1. ThSi2-type yttrium disilicide, -0.5% biaxial strain in the (110) plane: MN12-SX electronic DOS in a window of about ±0.2 eV centered on the Fermi energy 0.326 states/eV per atom
2. Sc<sub>2</sub>VPO<sub>8</sub> [I-4m2], at 6 GPa: AM05 calculated band gap 2.9 eV [measured: ScV0.5P0.5O4 (alloy, I41/amd) at ambient pressure: band gap = 3.46 eV (295 K, diffuse reflectance)]